First-principles data

La2PtNi3 [R-3m], lattice fixed to that of Ca2PtNi3 by HSE06 -> calculated band-gap energy 0.0 eV
TaReTe4 [Pmma] by optB88-vdW (remark: doubtful: it includes the strain energy of another functional's geometry) -> energy difference ΔE with respect to the Pmmn ordered configuration 2.873 meV per atom
NaTe [P63/mmc], pressurized to 0.5 GPa by PBEsol -> N(E) within ~0.4 eV of EF 0.404 states/eV per atom, isotropic shear modulus μ (Hill approximation) 10.01 GPa, Hill Young's modulus EH 26.70 GPa, Poisson's ratio (Voigt–Reuss–Hill average) 0.334
Hf3Nb2C3N2 [I4/mmm] by SevenNet-0 (machine-learned potential) -> bulk modulus 273 GPa
K2NiF4-type Ca2GeO4 by HSE06 -> mean atomic volume 12 Å3/atom [observed: Ca2GeO4 (Pnma): volume = 14.46 Å³/atom (295 K, diffraction)]
Nb3Ag [P4/nmm] by PET-OMat-S (machine-learned potential) -> isotropic shear modulus μ (Hill approximation) 25.74 GPa, Hill Young's modulus EH 72.87 GPa, C11 198.2 GPa, C12 129.7 GPa, C13 113.5 GPa, C33 185.8 GPa
MgZnGa4O8 [Amm2] by r²SCAN -> strong-absorption edge at α = 10 × 10⁴ cm⁻¹ 4.635 eV, R(589 nm) 11.30 %, RI at 589 nm 2.013, extinction coefficient at 589 nm 0.000, RI at 193 nm 2.280, extinction coefficient at 193 nm 0.377 [observed: Zn0.5Mg0.5Ga2O4 (alloy, spinel, Fd-3m): refractive index = 1.935 (single crystal, at 800 nm, ellipsometry)]
Mn6GaGe [P-6m2] by r²SCAN -> C13 16.43 GPa, C33 159.9 GPa, C44 67.76 GPa, maximum site-projected spin moment 3.626 Bohr magnetons, Poisson's ratio (Voigt–Reuss–Hill average) 0.102, longitudinal wave speed cL in a polycrystal 4.464 km s⁻¹